Computed values

NiAs-type IrSn in P63/mmc, Co substituting for Sn, 16.7% Co
functional: DFT (r2SCAN)
cell length a: 3.939 angstrom
cell length c: 5.597 angstrom
avg. dopant–NN distance (6 neighbors): 2.554 angstrom
per-atom volume change ΔV/V0: -3.161 %

Cu3VS3Se in R3m, #160, Sb_S center, site fraction 1/12
functional: DFT (r2SCAN)
cell length a: 7.765 angstrom
cell length c: 9.310 angstrom
avg. dopant–NN distance (4 neighbors): 2.558 angstrom
per-atom volume change ΔV/V0: 1.794 %

Ba2AlNbO6 in P4/mmm, #123
functional: DFT (r2SCAN)
cell length a: 4.012 angstrom
cell length c: 7.998 angstrom

4H-PbI2
functional: r2SCAN+D3(BJ)
cell length a: 4.581 angstrom
cell length c: 14.20 angstrom
calculated density: 5.932 g/cm^3
mean distance to the closest neighbouring atom: 3.242 angstrom
mean interlayer spacing ⟨d⟩: 7.100 angstrom
experiment: a = 4.56, c = 13.96 Å (4H); PbI2 (2H, P-3m1): density = 6.16 g/cm³

TiAl3-type Pd3In in I4/mmm, #139, Sb_Pd center (site 2 of 2), 6.67% Sb substitution
functional: DFT (r2SCAN)
cell length a: 4.030 angstrom
cell length c: 8.095 angstrom
avg. dopant–NN distance (12 neighbors): 2.891 angstrom
per-atom volume change ΔV/V0: 2.777 %

Sn2PtS6 in C2/m, #12
functional: HSE06+D3
cell length a: 13.37 angstrom
b-axis length: 3.608 angstrom
cell length c: 8.488 angstrom
calculated density: 5.252 g/cm^3
mean distance to the closest neighbouring atom: 2.449 angstrom
conventional-cell β: 105.2 deg

Rh2Pt3 in I4/mmm, #139
functional: DFT (r2SCAN)
cell length a: 2.748 angstrom
cell length c: 19.41 angstrom

NaPt3O4 in Pm-3n, #223, N_O center, site fraction 1/16
functional: DFT (r2SCAN)
cell length a: 5.699 angstrom
avg. dopant–NN distance (3 neighbors): 1.942 angstrom
per-atom volume change ΔV/V0: -0.017 %

CuGaSn3O8 in Cm, #8
functional: DFT (r2SCAN)
cell length a: 9.507 angstrom
b-axis length: 6.191 angstrom
cell length c: 5.409 angstrom

Zn6SeTe5 in Cm
functional: DFT (r2SCAN)
cell length a: 15.85 angstrom
b-axis length: 4.267 angstrom
cell length c: 10.18 angstrom

ZrTi2V2N5 in R-3m, #166, S_N center (next to 6 V), site fraction 1/20
functional: DFT (r2SCAN)
cell length a: 3.038 angstrom
cell length c: 37.47 angstrom
avg. dopant–NN distance (6 neighbors): 2.385 angstrom
per-atom volume change ΔV/V0: 3.747 %

δ-WN, B_N center, 3.7% B substitution
functional: DFT (r2SCAN)
cell length a: 2.861 angstrom
cell length c: 2.881 angstrom
avg. dopant–NN distance (6 neighbors): 2.197 angstrom
per-atom volume change ΔV/V0: 0.325 %

Y6Si2SbTe3 in P-1, #2, Ga_Si center, site fraction 1/6
functional: DFT (r2SCAN)
cell length a: 4.282 angstrom
b-axis length: 8.698 angstrom
cell length c: 9.675 angstrom
avg. dopant–NN distance (6 neighbors): 2.905 angstrom
per-atom volume change ΔV/V0: 0.303 %

ordered K0.5Li0.5CuBr2 in I222, #23, Zn_Li center, site fraction 1/4
functional: DFT (r2SCAN)
cell length a: 6.889 angstrom
b-axis length: 7.866 angstrom
cell length c: 8.337 angstrom
avg. dopant–NN distance (4 neighbors): 2.728 angstrom
per-atom volume change ΔV/V0: 1.412 %

Ta3Nb4CN6 in P3m1, As substituting for N (site 1 of 6), 16.7% As
functional: DFT (r2SCAN)
cell length a: 3.007 angstrom
cell length c: 20.99 angstrom
avg. dopant–NN distance (6 neighbors): 2.574 angstrom
per-atom volume change ΔV/V0: 7.628 %

B1 CaO, In_Ca center, site fraction 1/27
functional: DFT (r2SCAN)
cell length a: 4.801 angstrom
avg. dopant–NN distance (6 neighbors): 2.462 angstrom
per-atom volume change ΔV/V0: 0.392 %

MnPd14Ga in P4/mmm, #123, Zn_Pd center (site 2 of 5), site fraction 1/28
functional: DFT (PBEsol)
cell length a: 5.485 angstrom
cell length c: 7.656 angstrom
avg. dopant–NN distance (12 neighbors): 2.728 angstrom
per-atom volume change ΔV/V0: -0.285 %

La2Sn2O7 in Fd-3m
functional: DFT (r2SCAN)
cell length a: 10.73 angstrom
experiment: a = 10.703 Å (pyrochlore, neutron powder diffraction)

Ta2NiAl3 in R-3m, #166
functional: DFT (r2SCAN)
cell length a: 5.077 angstrom
cell length c: 11.78 angstrom

Mn3FeAl4 in P4/mmm, #123, Zn_Fe center, site fraction 1/4
functional: DFT (PBEsol)
cell length a: 2.775 angstrom
cell length c: 13.01 angstrom
avg. dopant–NN distance (8 neighbors): 2.536 angstrom
per-atom volume change ΔV/V0: 2.534 %

In5Al2PAs6 in Imm2, #44, Sn_In center (site 2 of 5), site fraction 1/10
functional: DFT (r2SCAN)
cell length a: 4.219 angstrom
b-axis length: 4.218 angstrom
cell length c: 42.01 angstrom
avg. dopant–NN distance (4 neighbors): 2.684 angstrom
per-atom volume change ΔV/V0: 1.198 %

Pb3SSeTe in P21/m, I substituting for Se, 1 in 4
functional: DFT (r2SCAN)
cell length a: 8.638 angstrom
b-axis length: 4.419 angstrom
cell length c: 11.05 angstrom
avg. dopant–NN distance (4 neighbors): 3.307 angstrom
per-atom volume change ΔV/V0: 0.794 %

D022 NbPd3 in I4/mmm, W substituting for Nb, 1 in 9
functional: DFT (PBEsol)
cell length a: 3.873 angstrom
cell length c: 7.958 angstrom
avg. dopant–NN distance (12 neighbors): 2.745 angstrom
per-atom volume change ΔV/V0: -0.341 %

UPb2TeO8 in P21/c
functional: hybrid DFT (HSE06)
cell length a: 5.799 angstrom
b-axis length: 7.836 angstrom
cell length c: 7.970 angstrom
experiment: a = 5.742, b = 7.789, c = 7.928 Å (296 K, X-ray diffraction, on the paper's own axes)